We ran PBEsol on defect chalcopyrite zinc gallium sulfide and found that its lattice constant a is 5.258 Å and its unit-cell edge length c is 10.336 Å. In the lab, ZnGa2S4 (I-4) shows a = 5.274, c = 10.44 Å (defect chalcopyrite, 298 K, structure uncertain). When L21 Ni2TiSn is calculated with PBE+D3, the lattice constant a is 6.047 Å. When it is measured, a = 6.089 Å (diffraction).